Simulation summary

DFT (PBEsol) run on Ru1 Ti2 [P-3m1] finished: atomic volume = 14.7 Å³/atom
MACE-MPA-0 (machine-learned potential) run on Mn5 Se1 Te4 [I-4m2] (remark: not the ground state) finished: lowest zone-center optical phonon frequency (negative if imaginary) = 33.77 1/cm
HSE06 hybrid DFT run on O6 V1 Y3 [R3] finished: largest atomic spin magnetic moment = 1.868 μ_B
HSE06 hybrid DFT run on UGeSe [I4/mmm] finished: near-Fermi-level density of states (DOS, window half-width ≈ 0.2 eV) = 0.184 states/eV per atom, spin polarization near E_F = 10.31 %, largest atomic spin magnetic moment = 1.941 μ_B [lab value: ordered moment 0.3 μB (UGeTe type, for U)]
r2SCAN meta-GGA run on Ag1 Cr2 Cu1 [P4/mmm] finished: near-Fermi-level density of states (DOS, window half-width ≈ 0.4 eV) = 0.553 states/eV per atom, largest atomic spin magnetic moment = 3.530 μ_B
HSE06+D3 run on Pt2 Se6 Zr1 [C2/m], biaxially strained by +2.4% in the (001) plane, cell otherwise fixed finished: avg. NN distance r_NN = 2.531 Å, shortest Pt nearest-neighbour distance = 2.468 Å, maximum first-shell bond length around platinum = 2.569 Å
r2SCAN meta-GGA run on Cr1 Mn1 O8 Sb2 [Cmmm], applied [010]–[100] shear of +1.5% finished: largest atomic spin magnetic moment = 3.708 μ_B, elastic strain energy = 0.294 meV per atom, shear stress component = 0.564 GPa
DFT (PBEsol) run on 3C-silver, ε_biax = -0.75% in the (111) plane (remark: doubtful: the k-mesh, or the interpolation on it, may be too coarse) finished: atomic volume = 16.5 Å³/atom [lab value: unstrained Ag (Fm-3m): volume 17.06 Å³/atom (diffraction)]
r2SCAN meta-GGA run on silver(III) oxide (Ag2O3) [Fdd2], ε_biax = -1% in the (100) plane finished: electron effective mass = 0.87 m₀
DD-r2SCANH run on C7H10O5 [P21], at p = 1.5 GPa finished: calculated smallest valence-to-conduction band gap at the same k-point = 8.961 eV
SevenNet-l3i5 (machine-learned potential) run on Co1 Ru2 Sb1 [Fm-3m], biaxially strained by +3% in the (111) plane, cell otherwise fixed finished: elastic strain energy = 38.32 meV per atom, avg. in-plane stress (+ = tension) = 12.73 GPa
DFT (PBEsol) run on Cl5 Ni1 Rb2 [I4mm] finished: electron effective mass = 1.58 m₀